Calculated properties

1. rhombohedral cadmium mercury selenide (CdHgSe2) (#160): GGA-PBE elastic constant C44 12.37 GPa, Poisson's ratio (Hill average) 0.352, longitudinal speed of sound in a polycrystal 3.121 km/s, transverse speed of sound in a polycrystal 1.491 km/s, elastic Debye temperature 160.1 K
2. trigonal tantalum niobium vanadium nitride (Ta3Nb3V2N8) (#156): MACE-MPA-0 (machine-learned potential) elastic constant C44 65.72 GPa, Poisson's ratio (Hill average) 0.330, longitudinal speed of sound in a polycrystal 6.874 km/s, transverse speed of sound in a polycrystal 3.461 km/s, elastic Debye temperature 528.4 K
3. trigonal Al3AsSb2 (#156): PET-OMat-S (machine-learned potential) elastic constant C44 25.67 GPa, Poisson's ratio (Hill average) 0.259, Vickers hardness (empirical estimate) 4.573 GPa, longitudinal speed of sound in a polycrystal 4.853 km/s, transverse speed of sound in a polycrystal 2.766 km/s, elastic Debye temperature 301.7 K
4. chalcopyrite SnCdSb2: GGA-PBEsol (remark: doubtful) elastic constant C44 22.50 GPa, Poisson's ratio (Hill average) 0.316, longitudinal speed of sound in a polycrystal 3.417 km/s, transverse speed of sound in a polycrystal 1.771 km/s, elastic Debye temperature 181.7 K
5. Fe (Fm-3m): r2SCAN+rVV10 (remark: doubtful) elastic constant C44 276.4 GPa, Poisson's ratio (Hill average) 0.255, longitudinal speed of sound in a polycrystal 7.811 km/s, transverse speed of sound in a polycrystal 4.478 km/s, elastic Debye temperature 690.6 K; vs experiment: Fe (Im-3m): Poisson's ratio = 0.28 (welded), longitudinal speed of sound = 5900 m/s (typical value), transverse speed of sound = 3230 m/s (from measured elastic properties); Fe (phase not stated): Debye temperature = 453 K (calorimetric, average over temperature range)
6. tetragonal TiCa2SiO6 (#123): rigid-ion Morse (force field) elastic constant C44 151.5 GPa
7. cubic Rh (#225): GGA-PBEsol elastic constant C44 206.7 GPa, Poisson's ratio (Hill average) 0.254, longitudinal speed of sound in a polycrystal 6.419 km/s, transverse speed of sound in a polycrystal 3.684 km/s, elastic Debye temperature 511.3 K; vs experiment: C44 = 184 GPa (single crystal), Poisson's ratio = 0.26 (fcc, 298 K, annealed), longitudinal speed of sound = 6190 m/s (fcc, 293 K), transverse speed of sound = 3470 m/s, Debye temperature = 512 K (compiled low-temperature limit)
8. trigonal Co2PCl (#156): PET-OMat-S (machine-learned potential) elastic constant C44 5.45 GPa, Poisson's ratio (Hill average) 0.407
9. Cd2MgN2 (I4/mmm): MACE-MPA-0 (machine-learned potential) elastic constant C44 10.88 GPa
10. trigonal copper indium scandium oxide (Cu2InScO4) (#164), on the lattice of Cu2InAlO4: SevenNet-l3i5 (machine-learned potential) elastic constant C44 6.88 GPa, Poisson's ratio (Hill average) 0.427
11. rhombohedral TiMg2GeO6 (#146): MACE-MPA-0 (machine-learned potential) elastic constant C44 69.93 GPa, Poisson's ratio (Hill average) 0.278, longitudinal speed of sound in a polycrystal 7.932 km/s, transverse speed of sound in a polycrystal 4.401 km/s, elastic Debye temperature 669.5 K
12. trigonal GaIn3Se3S (#156): PET-OMAD-S+D3(BJ) (machine-learned potential) elastic constant C44 11.66 GPa, Poisson's ratio (Hill average) 0.287
13. rhombohedral gallium scandium aluminum oxide (Ga2ScAlO6) (#146): MACE-MPA-0 (machine-learned potential) elastic constant C44 75.03 GPa, Poisson's ratio (Hill average) 0.301, longitudinal speed of sound in a polycrystal 7.683 km/s, transverse speed of sound in a polycrystal 4.096 km/s, elastic Debye temperature 629.9 K
14. rhombohedral Ge2SSe (#166): optB88-vdW elastic constant C44 59.30 GPa, Poisson's ratio (Hill average) 0.201, longitudinal speed of sound in a polycrystal 4.907 km/s, transverse speed of sound in a polycrystal 3.002 km/s, elastic Debye temperature 350.3 K
15. La2PtPdBi2 (R3m): SevenNet-0 (machine-learned potential) elastic constant C44 26.88 GPa, Poisson's ratio (Hill average) 0.349, longitudinal speed of sound in a polycrystal 3.216 km/s, transverse speed of sound in a polycrystal 1.550 km/s, elastic Debye temperature 170.2 K
16. cubic PbCsCl3: MS2 elastic constant C44 5.36 GPa, Poisson's ratio (Hill average) 0.317, longitudinal speed of sound in a polycrystal 3.077 km/s, transverse speed of sound in a polycrystal 1.594 km/s, elastic Debye temperature 160.3 K; vs experiment: C44 = 5.04 GPa (by ultrasound), Poisson's ratio = 0.373 (cubic perovskite, single crystal, 323 K, isotropic Hill average from single-crystal elastic constants, ultrasonic pulse), longitudinal speed of sound = 2.594 km/s (cubic perovskite, single crystal, 323 K, isotropic Hill average from single-crystal elastic constants, ultrasonic pulse), transverse speed of sound = 1.166 km/s (cubic perovskite, 323 K, isotropic Hill average from single-crystal constants, pulse ultrasonic elastic constants), Debye temperature = 119 K (cubic perovskite, single crystal, 323 K, from elastic constants, isotropic Hill average from single-crystal elastic constants, ultrasonic pulse)